Calculated properties

We ran TASK on HfPdPb [F$\bar{4}$3m] and found that its electron effective mass is 0.53 m₀.

We ran SevenNet-l3i5 (machine-learned potential) on Pt$_{2}$Te [P6$_{3}$/mmc] and found that its modulus of rigidity (Hill average) is 30.48 GPa, its E$_{Hill}$ is 85.48 GPa, its elastic constant C$_{11}$ is 182.8 GPa, its elastic constant C$_{12}$ is 136.2 GPa, its elastic constant C$_{13}$ is 122.6 GPa and its elastic constant C$_{33}$ is 181.7 GPa.

When Fe$_{3}$Sn$_{2}$ [R$\bar{3}$m] (at a pressure of 4.5 GPa) is calculated with r²SCAN, the theoretical band gap is 0.00 eV.

When C$_{10}$H$_{4}$Cl$_{5}$NO$_{2}$S [P$\bar{1}$] (-1% uniaxial deformation along [001]) is calculated with r²SCAN+D3(BJ), the strain energy E$_{s}$ is 0.047 meV/atom and the uniaxial stress (+ tensile, − compressive) is -0.097 GPa.

We ran SOGGA on RbKAuAs [P2$_{1}$/m] and found that its electron effective mass is 0.33 m₀.

We ran r²SCAN+rVV10 on Sn$_{2}$Ge$_{2}$SeTe$_{3}$ [Pm] (+1.6% uniaxial deformation along [010], cell otherwise fixed) and found that its theoretical band gap is 0.59 eV.

When GaIn4As2Sb3 [I-4m2] (+3% uniaxial strain along [100]) is calculated with GGA-PBEsol, the strain energy E$_{s}$ is 5.021 meV/atom and the uniaxial stress (+ tensile, − compressive) is 1.731 GPa.

We ran r²SCAN on Ag$_{2}$ZnSiO$_{4}$ [Pc] ((010) in-plane biaxial strain of +1.5%) and found that its volume per atom is 13.1 A^3/atom. As measured, unstrained Ag2ZnSiO4 (Pc) has a volume of 12.98 Å³/atom (diffraction).

We ran r²SCAN on In$_{5}$P$_{4}$Sb [I$\bar{4}$m2] (+1.5% uniaxial deformation along [001]) and found that its strain energy E$_{s}$ is 1.083 meV/atom and its uniaxial stress (+ tensile, − compressive) is 0.860 GPa.

We ran r²SCAN on NaBiZr$_{2}$O$_{6}$ [C2/m] (remark: doubtful) and found that its directionally averaged hole effective mass (harmonic mean) is 2.087 m₀.

When HgCd3Se2Te2 [R3m] (-3% biaxial strain in the (10-10) plane) is calculated with HSE, the theoretical lowest direct bandgap is 0.580 eV, the strain energy E$_{s}$ is 12.98 meV/atom and the average in-plane stress (σ$_{xx}$ + σ$_{yy}$)/2 (tensile > 0) is -2.091 GPa.

When Ni$_{2}$Au [P$\bar{3}$m1] is calculated with r²SCAN, the elastic constant C$_{12}$ is 164.3 GPa, the elastic constant C$_{13}$ is 120.9 GPa, the elastic constant C$_{33}$ is 271.4 GPa, the elastic constant C$_{44}$ is 60.48 GPa, the maximum site-projected spin moment is 0.731 Bohr magnetons and the Poisson's ratio (Hill) is 0.360.